DFT results

Crystal & Symmetry & Case & Theory & Volume [Å3/atom] & experiment \\
\hline
InGaAsSb & R3m & - & PBE & 30.4 & - \\
W3MoSe8 & P-6m2 & under an applied pressure of 2 GPa & PBE+D3(BJ) & 19.2 & - \\
LaScSi2O7 & C2 & +1.6% biaxial strain in the (010) plane & r2SCAN & 13.0 & - \\
MgAgAs-type LuAuSn & - & - & PBEsol & 23.5 & volume 23.58 Å³/atom (diffraction) \\
Au3Cd & Pm-3m & - & PET-OMat-S (machine-learned potential) & 18.5 & Au3Cd (P4/mmm): volume 17.46 Å³/atom (diffraction) \\
La2AgZn & P4/mmm & - & PBE & 27.3 & - \\
Zr2TiGeO8 & Cm & -1.2% isotropic strain within the (010) plane & PBEsol & 12.8 & - \\
TaHfN2 & Imm2 & - & PBE & 11.4 & - \\
HfTi2NbSi8 & Amm2 & - & PET-OMAD-S (machine-learned potential) & 14.6 & - \\
ZrGeSiO6 & P2 & - & rigid-ion Morse (force field) & 19.0 & - \\
Cs3RbCl4 & P4/mmm & - & PBE & 35.9 & - \\
Li4YVO6 & C2 & - & SevenNet-l3i5 (machine-learned potential) & 9.9 & - \\
tetragonal PbTiO3 & - & - & BLYP & 14.9 & volume 12.66 Å³/atom (90 K, diffraction) \\
Ag & - & - & PBEsol & 16.7 & volume 17.06 Å³/atom (diffraction) \\
Li2Fe2PAs & P4mm & uniaxially strained by -0.75% along [001] & PBEsol & 13.6 & - \\
zinc-blende HgSe & - & +3% isotropic strain within the (001) plane & PBEsol & 29.4 & unstrained HgSe (F-43m): volume 28.07 Å³/atom (diffraction) \\